{"formula": "rhombohedral NbSTe", "sg": "No. 160", "xc": "PET-OMAD-S (machine-learned potential)", "volume [A^3/atom]": 22}
{"formula": "orthorhombic CoNiB", "sg": "No. 46", "xc": "MACE-MPA-0 (machine-learned potential)", "arithmetic mean of the Voigt and Reuss shear moduli [GPa]": 108.0, "Young's modulus E in the Hill approximation [GPa]": 282.8}
{"formula": "BaGe", "sg": "Cmcm", "xc": "r²SCAN", "volume [A^3/atom]": 33, "measured": "volume 32.45 Å³/atom (diffraction)"}
{"formula": "molybdenum ditelluride", "case": "2D form", "xc": "RPBE", "ionisation energy [eV]": 4.8}
{"formula": "tetragonal CdZn2Te3", "sg": "No. 119", "xc": "DFT-LDA", "computed VBM–CBM gap [eV]": 0.8}
{"formula": "α-LiFeO2-type lithium indium oxide", "case": "+1.2% isotropic strain within the (001) plane", "xc": "GGA-PBEsol", "remark": "without LO-TO splitting", "highest optical phonon frequency at Γ [1/cm]": 511}
{"formula": "tetragonal SrAl4", "sg": "No. 139", "case": "+3% isotropic strain within the (110) plane", "xc": "GGA-PBEsol", "a-axis lattice constant [angstrom]": 4.442, "lattice parameter c [angstrom]": 11.53, "density [g/cc]": 2.857, "mean NN distance [angstrom]": 2.821, "smallest first-neighbour distance of aluminum [angstrom]": 2.673, "longest Al–X distance (X = first-shell neighbor) [angstrom]": 2.706, "measured": "unstrained SrAl4 (BaAl4 type (D1_3), I4/mmm): a = 4.46 Å (X-ray diffraction); unstrained SrAl4 (I4/mmm): density 2.948 g/cm³ (X-ray density)"}
{"formula": "FeZrO3", "sg": "R-3", "xc": "GGA-PBEsol", "remark": "not the ground state", "max. atomic spin moment m_s [μ_B]": 3.528}
{"formula": "rhombohedral W2Fe4ZnSn", "sg": "No. 166", "case": "nonmagnetic calculation", "xc": "PW91", "remark": "doubtful: it includes the strain energy of another functional's geometry", "energy relative to the ferromagnetically initialized state [meV per Fe atom]": 72.94}
{"formula": "Fe3Sb", "sg": "Pm-3m", "xc": "SevenNet-l3i5 (machine-learned potential)", "bulk modulus [GPa]": 133}
{"formula": "cubic TbAg2Ga", "sg": "No. 225", "xc": "GGA-PBE", "density of electronic states g(E) within roughly 0.2 eV on either side of the Fermi level [states/eV per atom]": 0.327, "mean magnitude of the group velocity on the Fermi surface [10⁵ m/s]": 7.072, "spin polarization P close to the Fermi level [%]": -17.25, "max. atomic spin moment m_s [μ_B]": 6.085}
{"formula": "FeB-type lanthanum monosilicide", "xc": "r²SCAN", "density of electronic states g(E) within roughly 0.2 eV on either side of the Fermi level [states/eV per atom]": 0.828}
{"formula": "orthorhombic CdSnSeTe", "sg": "No. 25", "xc": "PET-OMat-S (machine-learned potential)", "remark": "without LO-TO splitting", "highest optical phonon frequency at Γ [1/cm]": 147}
{"formula": "spinel nickel germanate", "xc": "GGA-PBEsol", "net magnetic moment μ [Bohr magnetons per atom]": 0.6}
{"formula": "In3AlN4", "sg": "Pm", "xc": "GFN1-xTB (tight binding)", "volume [A^3/atom]": 16}
{"formula": "cubic PbHfO3", "sg": "Pm-3m", "case": "started as Pmmm", "xc": "GGA-PBEsol", "remark": "doubtful: it includes the strain energy of another functional's geometry", "E_form [eV/atom]": -2.7}
{"formula": "rock-salt ZrN", "sg": "Fm-3m", "xc": "r²SCAN", "density of electronic states g(E) within roughly 0.2 eV on either side of the Fermi level [states/eV per atom]": 0.323, "mean magnitude of the group velocity on the Fermi surface [10⁵ m/s]": 10.48, "arithmetic mean of the Voigt and Reuss shear moduli [GPa]": 159.7, "Young's modulus E in the Hill approximation [GPa]": 398.6, "elastic stiffness constant C11 [GPa]": 560.4, "elastic stiffness constant C12 [GPa]": 115.4, "measured": "shear modulus 153 GPa (rock salt, average shear modulus), Young's modulus 510 GPa (fcc), C11 471 GPa (295 K, neutron scattering), C12 88 GPa (rock salt)"}
{"formula": "rhombohedral PbSiGe2", "sg": "No. 160", "xc": "SevenNet-0 (machine-learned potential)", "remark": "doubtful: it relaxed to a cell whose proportions differ from the given one's by over 8%", "elastic stiffness constant C44 [GPa]": 8.27}
{"formula": "Mo2Se3Te", "case": "2D form", "xc": "GGA-PBEsol", "remark": "doubtful", "ionisation energy [eV]": 5.0}
{"formula": "hexagonal sodium arsenide", "sg": "No. 194", "xc": "DFT-LDA", "lowest zone-center optical phonon frequency (negative if imaginary) [1/cm]": 66.13}
{"formula": "orthorhombic Nb4AsP3", "sg": "No. 25", "case": "-1.5% [010] uniaxial strain", "xc": "GGA-PBEsol", "a-axis lattice constant [angstrom]": 3.355, "b [angstrom]": 3.307, "lattice parameter c [angstrom]": 11.44, "density [g/cc]": 7.061, "mean NN distance [angstrom]": 2.525, "smallest first-neighbour distance of phosphorus [angstrom]": 2.513}
{"formula": "Mg3ZnO4", "sg": "Cmmm", "xc": "LAK", "computed lowest direct bandgap [eV]": 4.212}
{"formula": "orthorhombic GaAl6SbAs6", "sg": "No. 44", "xc": "PET-OMAD-S+D3(BJ) (machine-learned potential)", "volume [A^3/atom]": 23}
{"formula": "VZrSe4", "case": "2D form, +1.2% in-plane biaxial strain", "xc": "GGA-PBEsol", "net magnetic moment μ [Bohr magnetons per atom]": 0.2}
{"formula": "rhombohedral Zn5S4Se", "sg": "No. 160", "xc": "Stillinger-Weber (force field)", "remark": "without LO-TO splitting", "highest optical phonon frequency at Γ [1/cm]": 467}
{"formula": "hexagonal PbGe", "sg": "No. 186", "case": "pressure: 4.5 GPa", "xc": "PET-OMAD-S (machine-learned potential)", "volume [A^3/atom]": 29}
{"formula": "hexagonal LaAgZn", "sg": "No. 187", "case": "-1% [11-20] uniaxial strain", "xc": "revPBE+D3(BJ)", "volume [A^3/atom]": 22}
{"formula": "ZrTi4N5", "sg": "R-3m", "case": "-0.8% biaxial strain in the (0001) plane", "xc": "DFT-LDA", "a-axis lattice constant [angstrom]": 2.979, "lattice parameter c [angstrom]": 37.06, "density [g/cc]": 6.170, "mean NN distance [angstrom]": 2.102, "smallest first-neighbour distance of titanium [angstrom]": 2.080, "longest Ti–X distance (X = first-shell neighbor) [angstrom]": 2.101}
{"formula": "TiS2", "sg": "P-3m1", "case": "+1.5% biaxial strain in the (0001) plane", "xc": "GFN1-xTB (tight binding)", "remark": "doubtful: it relaxed to a cell whose proportions differ from the given one's by over 8%", "density of electronic states g(E) within roughly 0.2 eV on either side of the Fermi level [states/eV per atom]": 0.416, "mean magnitude of the group velocity on the Fermi surface [10⁵ m/s]": 0.983, "E_strained − E_unstrained [meV/atom]": 3.236, "mean in-plane stress σ_∥ (positive = tensile) [GPa]": 1.778}
{"formula": "cubic perovskite strontium hafnate", "xc": "GGA-PBE", "remark": "doubtful: it includes the strain energy of another functional's geometry", "E_form [eV/atom]": -3.4, "measured": "SrHfO3 (monoclinic): formation enthalpy -1783.6 kJ/mol (298 K)"}
{"formula": "cubic cesium platinum iodide", "sg": "No. 225", "case": "+1.6% isotropic strain within the (111) plane", "xc": "r2SCAN+rVV10", "remark": "doubtful", "reciprocal of the direction-averaged inverse hole effective mass [m_e]": 0.888}
{"formula": "orthorhombic Ge2SnSiO8", "sg": "No. 71", "case": "-0.8% isotropic strain within the (010) plane", "xc": "rigid-ion Morse (force field)", "E_strained − E_unstrained [meV/atom]": 2.230, "mean in-plane stress σ_∥ (positive = tensile) [GPa]": -4.611}